Calculated properties

formula & space group & case & method & remark & result & expt. \\
\hline
In2Si2O7 & C2/m & +2% biaxial strain in the (001) plane, other dimensions held & DFT-PBEsol & - & mean distance to the nearest neighbour 1.739 Å; shortest distance from In to its first shell of neighbours 2.159 Å; longest distance from In to its first shell of neighbours 2.289 Å & - \\
cubic Ag$_{2}$O & - & - & DFT (LDA) & - & volume 16.6 Å³/atom & volume = 17.50 Å³/atom (diffraction) \\
PtSe$_{4}$Ta & P2/m & - & PBE+D3(BJ) & - & lattice constant a 5.747 Å; lattice constant b 3.628 Å; lattice constant c 6.252 Å; density 8.813 g/cm³; mean distance to the nearest neighbour 2.556 Å; β of the conventional cell 90.50 ° & - \\
Ta2WTiO8 & Pm & - & TPSS & doubtful: it includes the strain energy of another functional's geometry & energy of formation -2.50 eV/atom & - \\
ordered K$_{0.5}$Rb$_{0.5}$AlGeO$_{4}$ & P3 & (0001) plane strained biaxially by +3% & DFT-PBE & - & energy relative to the unstrained cell 8.768 meV/atom; mean in-plane stress, positive in tension 2.904 GPa & - \\
B1 CSi & - & - & DFT-PBE & - & bulk modulus 247 GPa & CSi (cubic, F-43m): bulk modulus = 225 GPa \\
ScInN2 & R-3m & - & PET-OMat-S (machine-learned potential) & - & elastic constant C44 74.32 GPa; Poisson's ratio (Hill average) 0.273; longitudinal speed of sound in a polycrystal 6.899 km/s; transverse speed of sound in a polycrystal 3.856 km/s; elastic Debye temperature 553.9 K & - \\
N$_{8}$Nb$_{7}$Ti & P2/m & - & WC & - & energy of formation -1.49 eV/atom & - \\
CuFe$_{2}$Se$_{4}$ & Fd$\bar{3}$m & - & DFT (r2SCAN) & - & net moment 0.40 μB/atom & - \\
BiTe & R$\bar{3}$m & +2.25% biaxial (0001) strain at constant perpendicular cell length & DFT-PBE & - & density of states within about 0.2 eV of the Fermi level 0.661 states/eV per atom & - \\
ordered Al$_{0.25}$Ga$_{0.75}$P & R3m & - & DFT-PBEsol & - & mean electron mass 0.33 m_e & - \\
Ba$_{2}$CuS$_{3}$ & P$\bar{6}$ & - & SevenNet-l3i5 (machine-learned potential) & - & lowest optical phonon at the zone centre (negative if imaginary) 32.03 cm⁻¹ & - \\
HfCrFe2 & P4/mmm & -2.4% uniaxial strain along [001] & DFT-PBEsol & - & volume 12.6 Å³/atom & - \\
Co$_{3}$GeNiSi$_{3}$ & R3 & - & SevenNet-l3i5 (machine-learned potential) & - & elastic constant C44 57.47 GPa & - \\
S$_{3}$SeTiW & P3m1 & - & r2SCAN+D3(BJ) & - & density 5.900 g/cm³; mean distance to the nearest neighbour 2.437 Å; lattice constant a 3.278 Å; lattice constant c 12.30 Å; mean distance from the Ti site to its 6 nearest neighbours 2.419 Å & - \\
CaLiY$_{6}$ & P$\bar{6}$m2 & - & vdW-DF2 & - & bulk modulus 33 GPa & - \\